According to r²SCAN+U+rVV10, Li4Co3Fe3Sb2O16 in P1 has a shear modulus of 74 GPa and a Young's modulus of 191 GPa.
At the r2SCAN level, BaAu3Zn2 in Cmcm shows a shear modulus of 22 GPa and a Young's modulus of 60 GPa.
At the r2SCAN level, Zr5Bi in R32 shows a shear modulus of 44 GPa and a Young's modulus of 114 GPa.
At the r2SCAN level, Ti2Mo2C3 in C2/m shows a shear modulus of 157 GPa and a Young's modulus of 385 GPa.
At the r²SCAN+U level, SrV10O15 in Cmce shows a shear modulus of 85 GPa and a Young's modulus of 219 GPa.
At the r²SCAN+U level, Ag2ZnO4 in I41/amd shows a shear modulus of 30 GPa and a Young's modulus of 81 GPa.
At the r2SCAN level, TlICl4 in I4/mcm shows a shear modulus of 5 GPa and a Young's modulus of 12 GPa.
According to r2SCAN, Cd4ZnSe5 in R3m has a shear modulus of 17 GPa and a Young's modulus of 45 GPa.
At the r²SCAN+U level, BaMgCrF7 in P21/c shows a shear modulus of 34 GPa and a Young's modulus of 87 GPa.
According to r2SCAN, Ca3NiMnO6 in R-3c has a shear modulus of 80 GPa and a Young's modulus of 200 GPa.
At the r²SCAN+D4 level, Li2LaGa4 in R-3m shows a shear modulus of 47 GPa and a Young's modulus of 111 GPa.
At the r2SCAN level, perovskite YRuO3 shows a shear modulus of 78 GPa and a Young's modulus of 208 GPa.
At the r2SCAN level, ordered Ga0.75Al0.25P in I-42m shows a shear modulus of 56 GPa and a Young's modulus of 139 GPa.
According to r²SCAN+U, Ba2CoO4 in P21/c has a shear modulus of 31 GPa and a Young's modulus of 81 GPa.
According to r²SCAN+rVV10, SnAsSe3 in R3m has a shear modulus of 18 GPa and a Young's modulus of 46 GPa.
According to r2SCAN, Sm2InTe in Cmcm has a shear modulus of 34 GPa and a Young's modulus of 86 GPa.
According to r2SCAN, Ti2Ni2In in P42/mnm has a shear modulus of 64 GPa and a Young's modulus of 169 GPa.
At the LDA level, A15 triniobium aluminide shows a shear modulus of 38 GPa and a Young's modulus of 106 GPa.
According to r2SCAN, GdTiSbO6 in P312 has a shear modulus of 70 GPa and a Young's modulus of 184 GPa.
At the PBEsol level, Sc4ZnS2 in Cmcm shows a shear modulus of 42 GPa and a Young's modulus of 110 GPa.
At the r2SCAN level, Ba2SrSn2O7 in I4/mmm shows a shear modulus of 69 GPa and a Young's modulus of 176 GPa.
According to r2SCAN, Ba4ZrN4 in P-1 has a shear modulus of 20 GPa and a Young's modulus of 54 GPa.
According to r2SCAN, perovskite holmium orthocobaltite has a shear modulus of 111 GPa and a Young's modulus of 286 GPa.
According to r²SCAN+rVV10, hexagonal vanadium disilicide has a shear modulus of 165 GPa and a Young's modulus of 384 GPa. Measurements on it find a shear modulus of 142 GPa and a Young's modulus of 342.6 GPa (single crystal, Hill average of measured single-crystal elastic constants).